formula  symmetry  case  method  remark  result  experiment
orthorhombic NbMo  No. 65  -  r²SCAN  -  first-shell Mo bond distance (max.) 2.807 Å  -
monoclinic ordered Ge<sub>1.5</sub>Si<sub>1.5</sub>N<sub>4</sub>  No. 5  +3% biaxial strain parallel to (100)  PBEsol  doubtful  m<sub>h</sub>* (harmonic average over directions) 1.346 m₀  -
tetragonal Fe<sub>5</sub>Co<sub>4</sub>Ni  No. 123  +1% biaxial strain in (001), no Poisson relaxation  PBEsol  -  magnetic moment 2.13 Bohr magnetons per atom  unstrained Fe5Co4Ni (alloy, Im-3m): saturation moment per atom 2.126 μB (300 K, VSM saturation at room temperature)
MnP-type NiGe  -  +1% biaxial strain parallel to (001)  MACE-MPA-0 (machine-learned potential)  -  cell volume per atom 13.8 Å³ per atom  unstrained NiGe (Pnma): volume 13.40 Å³/atom (diffraction)
orthorhombic Ca<sub>6</sub>SiGeO<sub>2</sub>  No. 44  +1.6% uniaxial strain parallel to [100]  PBE  -  cell volume per atom 21.5 Å³ per atom  -
cubic KBaZrNbO<sub>6</sub>  No. 216  +1.6% biaxial strain parallel to (001)  PBEsol  -  lowest optical-branch frequency at the BZ center (negative for an imaginary mode) -83.52 cm⁻¹; average high-frequency dielectric constant 5.388; static refractive index n(0) averaged over directions 2.321; linear birefringence (e-ray index minus o-ray index) 0.001  -
rhombohedral CuFeZr<sub>2</sub>O<sub>6</sub>  No. 146  -  PBE  without LO-TO splitting  highest-frequency Γ mode without LO–TO splitting 611 cm⁻¹  -
tetragonal FePd<sub>3</sub>  No. 123  -  PBEsol  not the ground state  bulk modulus B<sub>0</sub> 198 GPa  FePd3 (atomically ordered cubic (Cu3Au type), Pm-3m): bulk modulus 183 GPa (high-pressure powder neutron diffraction)
tetragonal ordered InAs<sub>0.5</sub>Sb<sub>0.5</sub>  No. 115  lattice fixed to that of In<sub>2</sub>PSb  r²SCAN  -  polycrystalline shear modulus in the Voigt-Reuss-Hill approximation 24.98 GPa; Young's modulus E in the Hill approximation 66.16 GPa; elastic tensor component C<sub>11</sub> 102.5 GPa; elastic tensor component C<sub>12</sub> 34.01 GPa; elastic tensor component C<sub>13</sub> 51.60 GPa; elastic tensor component C<sub>33</sub> 84.69 GPa  -
trigonal ordered Sn<sub>0.2</sub>Si<sub>0.8</sub>C  No. 156  +2% uniaxial strain parallel to [1-100]  HSE06@PBE  -  calculated E<sub>gap</sub> 1.74 eV  -
hexagonal ScCo<sub>4</sub>Si  No. 187  -  PBE+D2  -  magnetic moment 0.68 Bohr magnetons per atom  -
trigonal Al<sub>2</sub>BN<sub>3</sub>  No. 156  -  TPSS  -  calculated minimum direct energy gap 4.664 eV  -
pyrargyrite Ag3SbS3  R3c  +2.4% biaxial strain in the (0001) plane  PBEsol  -  calculated E<sub>gap</sub> 0.30 eV  unstrained Ag3SbS3 (R3c): band gap 1.9 eV (approximate)
trigonal Pd<sub>4</sub>Au<sub>3</sub>Ag<sub>2</sub>In<sub>3</sub>  No. 164  at 9 GPa  PBEsol  -  cell volume per atom 15.9 Å³ per atom  -
cubic AlLaO<sub>3</sub>  No. 221  -  PBEsol  doubtful  m<sub>h</sub>* (harmonic average over directions) 0.891 m₀  -
gamma-GaSe  No. 160  +1.5% biaxial strain parallel to (0001)  PET-OMat-S+D3(BJ) (machine-learned potential)  -  cell volume per atom 25.0 Å³ per atom  unstrained GaSe (P63/mmc): volume 24.13 Å³/atom (diffraction)
cubic ScTiO<sub>3</sub>  No. 221  at 4 GPa  PBEsol  -  electronic density of states near the Fermi level (within about 0.2 eV) 0.502 states/eV per atom  -
orthorhombic ordered Si<sub>0.5</sub>Ge<sub>0.5</sub>  No. 51  shear strain of +1.8% between the [010] and [100] directions  GFN1-xTB (tight binding)  without LO-TO splitting  highest-frequency Γ mode without LO–TO splitting 434 cm⁻¹  Si0.5Ge0.5 (diamond-type random alloy, Fd-3m): highest zone-centre phonon 490 cm⁻¹ (film, 300 K, Raman scattering)
rhombohedral MgSnCTe  No. 160  -  PET-MAD-S 1.6 (machine-learned potential)  -  lowest optical-branch frequency at the BZ center (negative for an imaginary mode) 95.28 cm⁻¹  -
SbVC<sub>2</sub>  -  two-dimensional crystal, biaxially strained in plane by -1.2%  HSE06  -  calculated minimum direct energy gap 2.001 eV  -
NaMnAs  P4/nmm  -2.4% biaxial strain in the (110) plane  TASK  -  m<sub>h</sub>* (harmonic average over directions) 0.466 m₀; largest atomic spin magnetic moment 3.980 Bohr magnetons  unstrained NaMnAs (PbFCl type, P4/nmm): ordered moment 4.01 μB (for Mn, extrapolated to 0 K)
monoclinic CdZnW<sub>2</sub>O<sub>8</sub>  No. 3  -  PBE0@PBE  -  calculated E<sub>gap</sub> 5.41 eV  -
Nb2VN3  P-6m2  +1.2% biaxial strain in the (0001) plane  r²SCAN  -  cell volume per atom 10.3 Å³ per atom  -
monoclinic CdCu<sub>3</sub>O<sub>4</sub>  No. 6  +3.6% biaxial strain parallel to (001)  PET-OMat-S (machine-learned potential)  -  cell volume per atom 12.8 Å³ per atom  -
marcasite-type OsSb<sub>2</sub>  -  +2% [100] uniaxial strain, lateral dimensions fixed  HSE06@PBE  -  calculated minimum direct energy gap 1.170 eV  -
hexagonal ZrNbN<sub>2</sub>  No. 187  +1% biaxial strain parallel to (0001)  PBEsol  -  strain along the (0001) plane normal -0.559 %  -
LiO4I  I41/a  -  PBEsol  doubtful  lowest optical-branch frequency at the BZ center (negative for an imaginary mode) 13.42 cm⁻¹  -
tetragonal SrCaZrTiO<sub>6</sub>  No. 112  +2% [001] uniaxial strain, lateral dimensions fixed  HSE06  -  calculated minimum direct energy gap 4.383 eV  -
trigonal NiCuAl<sub>3</sub>  No. 164  -  SevenNet-l3i5 (machine-learned potential)  -  E<sub>form</sub> -0.44 eV per atom  -
hexagonal TaV<sub>2</sub>C<sub>3</sub>  No. 187  -  PBEsol  -  density 7.804 g cm⁻³; average nearest-neighbour interatomic distance 2.019 Å; lattice parameter a 3.541 Å; lattice parameter c 12.49 Å; avg. NN distance at the V site (5 neighbors) 2.050 Å  -
HfC  P63/mmc  -  rVV10  -  electronic density of states near the Fermi level (within about 0.2 eV) 0.086 states/eV per atom  -
Ru  Fm-3m  -  PBEsol  -  bulk modulus B<sub>0</sub> 346 GPa  Ru (P63/mmc): bulk modulus 320.8 GPa (298 K, isothermal)